Compound & Symmetry & System & Functional & Remark & Result & expt. \\
\hline
TlVCSn & P3m1 & - & PET-OMat-S (machine-learned potential) & - & ΔH$_{f}$ 0.94 eV per atom & - \\
L12 NbZn3 & Pm-3m & - & LDA & - & DOS within ~0.2 eV of E$_{F}$ 0.341 states/eV per atom; Fermi velocity averaged over the Fermi surface 5.544 10⁵ m/s & - \\
AlInMn$_{4}$B$_{4}$ & Cmmm & spins ferromagnetic & PBEsol & - & DOS within ~0.4 eV of E$_{F}$ 0.685 states/eV per atom; DOS spin polarization near E$_{F}$ 6.83 %; largest on-site spin moment 0.276 μB & - \\
SnGe$_{7}$ & P$\bar{4}$3m & - & PBEsol & - & volume per atom 24.3 Å³ per atom & - \\
Ga$_{5}$AlN$_{6}$ & P$\bar{6}$m2 & - & PBEsol+D3(BJ) & - & m$_{e}$* 0.17 m_0 & - \\
BiZnPbCl & P$\bar{6}$m2 & -1% biaxial strain in the (0001) plane & rev-vdW-DF2 & - & lattice parameter along the a axis 3.481 Å; c 20.79 Å; crystallographic density D$_{x}$ 7.870 g cm⁻³; average nearest-neighbor distance 2.868 Å; minimum first-shell coordination distance d$_{min}$ of Zn 2.331 Å; longest center-to-vertex distance in the Zn coordination polyhedron 2.443 Å & - \\
hexagonal GST-147 & P$\bar{3}$m1 & +1% biaxial strain in the (0001) plane & HSE06@PBE & doubtful: the step to a band edge, which was taken from another method's bands, may not hold here & calculated E$_{g}$ (direct) 0.207 eV & - \\
calcite-type vanadium borate & - & -1% biaxial strain in the (0001) plane & PBE & - & strain component in the direction normal to (0001) 1.059 % & - \\
magnesium chromite & I4$_{1}$/amd & +1% biaxial strain in the (001) plane & PET-OMat-S (machine-learned potential) & doubtful & strain energy per atom 1.674 meV per atom; average of the two in-plane principal stresses (tension taken as positive) 2.379 GPa & - \\
NbTi$_{2}$HfN$_{4}$ & Pmm2 & at 4.5 GPa & r2SCAN+rVV10 & - & DOS within ~0.2 eV of E$_{F}$ 0.379 states/eV per atom & - \\
LaYCr2O6 & P4/mmm & - & PBE & not the ground state & m$_{e}$* 0.61 m_0 & - \\
CdBe2Te3 & C222 & - & AM05 & doubtful: it includes the strain energy of another functional's geometry & ΔH$_{f}$ -0.13 eV per atom & - \\
AgMn & Pm$\bar{3}$m & - & LDA & not the ground state & bulk modulus 118 GPa & - \\
HfZrSiGe & Pm & - & revPBE & - & DOS within ~0.2 eV of E$_{F}$ 0.215 states/eV per atom & - \\
Al$_{2}$YLuO$_{6}$ & R32 & +2% biaxial strain in the (0001) plane & PBE & - & hole effective mass m$_{h}$* harmonically averaged over directions 0.885 m_0; average of the two in-plane principal stresses (tension taken as positive) 9.152 GPa & - \\
GaCuCl$_{4}$ & P2/m & - & PBE0+D4 & - & calculated E$_{g}$ 3.03 eV & - \\
NbZr2O6 & I4/mmm & - & PBE & - & volume per atom 10.9 Å³ per atom & - \\
orthorhombic calcium chloride & Pnnm & - & PBEsol+D3(BJ) & - & volume per atom 26.0 Å³ per atom & volume 28.09 Å³/atom (diffraction) \\
HfPtSe4 & P2/m & - & PBE+D3(BJ) & - & frequency of the lowest Γ-point optical mode (negative values denote imaginary frequencies) -86.30 cm⁻¹ & - \\
ZnCdS$_{2}$ & P3m1 & - & PBEsol & - & G$_{H}$ 23.35 GPa; E$_{VRH}$ 62.81 GPa; second-order elastic constant C$_{11}$ 95.70 GPa; second-order elastic constant C$_{12}$ 51.79 GPa; second-order elastic constant C$_{13}$ 47.00 GPa & - \\
titanium trichloride & - & two-dimensional crystal & PBE & - & magnetization M 0.25 μB per atom & - \\
Co$_{2}$CaNaF$_{7}$ & Imma & - & r2SCAN & - & largest on-site spin moment 2.760 μB & - \\
cubic perovskite YAlO3 & Pm-3m & at 7.5 GPa & PBE0@PBE & - & calculated E$_{g}$ 5.45 eV & - \\
SnHfSe$_{4}$ & - & two-dimensional crystal & WC & - & E$_{vac}$ − E$_{F}$ 6.00 eV & - \\